Calculated properties

1. LaLiSe2 (R-3m): AM05 conduction-band effective mass 0.46 m₀
2. Ir2PdPt (P4/mmm): SevenNet-l3i5 (machine-learned potential) formation energy per atom 0.12 eV atom⁻¹
3. Fe3InPt4 (Pmmm): r2SCAN average volume per atom 14.8 Å^3/atom
4. BaO (Pm-3m), on the lattice of SrO: B1WC computed direct band gap 2.788 eV; vs observed: unstrained BaO (NaCl type, Fm-3m): smallest direct gap = 3.98 eV (single crystal, 2 K, direct gap at X point)
5. InAl2GaAs2Bi2 (Cm): SCAN+rVV10 average volume per atom 28.1 Å^3/atom
6. Al6NbRh2 (Fmmm): PBEsol DOS within ~0.2 eV of EF 0.565 states/eV per atom
7. Ag2GeS3 (Cc), +3% biaxial strain in the (001) plane: HSE06 computed direct band gap 1.429 eV; vs observed: unstrained Ag2GeS3 (Cmc21): smallest direct gap = 2.13 eV (powder, UV-vis diffuse reflectance)
8. GeNi5 (C2/m): PBEsol net magnetization 0.08 μB/atom
9. Cu4Ge4Y3 (Immm), ε = +3% along [001], all other strain components zero: PBEsol (remark: doubtful: the average over energy may be far from the value at the Fermi level itself, and can even change the other way) DOS within ~0.4 eV of EF 0.235 states/eV per atom
10. GaNZr6 (R-3): MACE-MPA-0 (machine-learned potential) lowest zone-center optical phonon frequency (negative if imaginary) 65.86 cm^-1
11. Zn2SiO4-V (Imma), -2.4% biaxial strain in the (100) plane: PBEsol average volume per atom 9.7 Å^3/atom; vs observed: unstrained Zn2SiO4 (Imma): volume = 9.90 Å³/atom (diffraction)
12. Co2SeS (P-3m1): HSE06 (remark: doubtful: it includes the strain energy of another functional's geometry) formation energy per atom -0.13 eV atom⁻¹
13. FeRuIr4 (P2/m): TASK DOS within ~0.2 eV of EF 0.882 states/eV per atom, spin polarization near EF 16.54 %, maximum local spin moment 3.312 μB
14. Ba2PbSn2O7 (I4/mmm), at 10 GPa: GAM computed direct band gap 2.926 eV
15. double perovskite La2LiO6Ta: PBEsol Debye temperature from elastic constants 390.3 K
16. magnesium orthogermanate (I-42d), at the lattice parameters of Mg2SiO4: r2SCAN conduction-band effective mass 0.37 m₀